Simulation summary

Calculations on a sheet of HfZrS2Te2 (+1.5% uniaxial strain in its plane, at right angles to a shortest lattice vector, other dimensions held) with r2SCAN yield a calculated band gap of 0.00 eV. With BEEF-vdW, we obtain for γ-molybdenum monocarbide (-1% uniaxial strain along [1-100]) a density of states within about 0.2 eV of the Fermi level of 0.217 states/eV per atom, a mean Fermi velocity of 5.487 10⁵ m/s, an energy relative to the unstrained cell of 1.896 meV/atom and a uniaxial stress, positive in tension of -5.679 GPa. Calculations on Al2PbZrO6 (space group R3) with r2SCAN yield a hole mass (harmonic mean over directions) of 1.444 m_e and a median energy of the optical transitions of 8.203 eV. With r2SCAN, we obtain for CsCl-type iron monoaluminide (remark: doubtful: the cell's symmetry or starting geometry may have kept it from a lower structure) a volume of 12.6 Å³/atom. Measurements on it find a volume of 12.32 Å³/atom (diffraction). With r2SCAN, we obtain for Nb2Ir2In (space group P4/mbm) a density of states within about 0.2 eV of the Fermi level of 0.530 states/eV per atom. Calculations on Al5WCo4 (space group P4/mmm) with r2SCAN yield a density of 7.650 g/cm³, a mean distance to the nearest neighbour of 2.470 Å, a lattice constant a of 2.804 Å, a lattice constant c of 15.30 Å and a mean distance from the Al site to its first shell of neighbours of 2.664 Å. Calculations on Ga3BN3P (space group Cm) (at 9 GPa) with BEEF-vdW yield a volume of 11.6 Å³/atom. With HSE06+D3(BJ), we obtain for C8H12O4 (space group P-1) (remark: without LO-TO splitting) a top optical phonon of 3698 cm-1. Calculations on Ag2InGaSe4 (space group P-3m1) with HSEsol yield a calculated smallest direct gap of 0.798 eV. Measurements on AgGa0.5In0.5Se2 (alloy, I-42d) find a band gap of 1.4 eV (optical transmission edge). Calculations on C6H16I2N2Pd (space group C2/c) with r2SCAN+rVV10 yield a shortest distance from Pd to its first shell of neighbours of 2.136 Å and a longest distance from Pd to its first shell of neighbours of 2.136 Å. Calculations on Ti9Al3CN2 (space group P-3m1) with HSE06 yield a density of states within about 0.4 eV of the Fermi level of 0.607 states/eV per atom. Calculations on SiCl4 (silicon tetrachloride) (space group I-43m) (at 1 GPa) with r2SCAN+rVV10 yield an onset of strong absorption (10 per μm) of 6.836 eV, a reflectance at 589 nm of 6.860 %, a refractive index at 589 nm of 1.710, an extinction coefficient at 589 nm of 0.000, a refractive index at 193 nm of 2.129 and an extinction coefficient at 193 nm of 0.004. With HSE06, we obtain for Sn6S5 (space group C2/m) (remark: doubtful: it includes the strain energy of another functional's geometry) an energy of formation of -0.21 eV/atom. With r2SCAN-L, we obtain for Ti5Mo4Ir (space group P4/mmm) a volume of 15.6 Å³/atom. With PBEsol, we obtain for In5Au2SnSb (space group Imm2) a lattice constant a of 5.050 Å, a lattice constant b of 13.79 Å, a lattice constant c of 6.691 Å, a density of 8.609 g/cm³ and a mean distance to the nearest neighbour of 2.838 Å. With MEAM (force field), we obtain for Pt7Ni4 (space group P-1) (-2% biaxial strain in the (010) plane) an energy relative to the unstrained cell of 10.40 meV/atom and a mean in-plane stress, positive in tension of -6.210 GPa. Calculations on NiOF3 (space group C2/m) with LDA yield a net moment of 0.46 μB/atom. Calculations on Ni3AuO (space group Pm-3m) with PBEsol yield a volume of 11.1 Å³/atom. Calculations on Ga3AlSb4 (space group Cm) with HSE06@PBE yield a calculated band gap of 0.65 eV. Calculations on Ba2N (dibarium nitride) (space group R-3m) with SevenNet-l3i5 (machine-learned potential) (remark: doubtful: it includes the strain energy of another functional's geometry) yield an energy of formation of -0.45 eV/atom. Calculations on Eu2H3Cl (space group P-3m1) (+2.4% biaxial strain in the (0001) plane) with HISS yield a calculated band gap of 1.97 eV. With PBEsol, we obtain for Au5PbGe (space group P4/mmm) (remark: doubtful) a transverse speed of sound in a polycrystal of 0.715 km/s. Calculations on MgK2SiTeSe3 (space group Cm) (on the lattice of MgTl2SiTeSe3) with PBEsol yield a mean electron mass of 0.46 m_e. Calculations on VCrB2 (space group Amm2) (+0.75% biaxial strain in the (001) plane) with r2SCAN yield a lattice constant a of 2.949 Å, a lattice constant b of 2.996 Å, a lattice constant c of 7.868 Å, a density of 5.950 g/cm³, a mean distance to the nearest neighbour of 1.992 Å and a shortest distance from Cr to its first shell of neighbours of 2.199 Å. Calculations on Sc4Tl4Te7Se (space group R3m) with r2SCANh yield a calculated band gap of 0.61 eV. With PBEsol, we obtain for Ti2Co4GeAl (space group P4/mmm) a volume of 12.0 Å³/atom. Calculations on Li2Ba2PBi (space group P-6m2) with PET-OMat-S (machine-learned potential) yield a shear modulus (Hill average) of 22.31 GPa, a Young's modulus (Hill average) of 53.98 GPa, an elastic constant C11 of 63.67 GPa, an elastic constant C12 of 18.02 GPa, an elastic constant C13 of 17.54 GPa and an elastic constant C33 of 47.74 GPa. With rev-vdW-DF2, we obtain for Te2Se (space group R3m) (-1.2% biaxial strain in the (0001) plane) a calculated band gap of 0.38 eV. With MACE-MPA-0 (machine-learned potential), we obtain for Ru2CuAl6 (space group C2/m) (C2/m order) an energy of formation of -0.31 eV/atom. Calculations on ZrTaMo4 (space group Cmmm) with PET-OMat-S (machine-learned potential) yield an energy of formation of -0.09 eV/atom. With r2SCAN+D3(BJ), we obtain for CH8N4O4Te (space group P-1) (-2% biaxial strain in the (100) plane) a mean electron mass of 0.95 m_e. Calculations on CoCu4Al2 (space group I4mm) with optB86b-vdW (remark: doubtful: it includes the strain energy of another functional's geometry) yield an energy of formation of 0.05 eV/atom.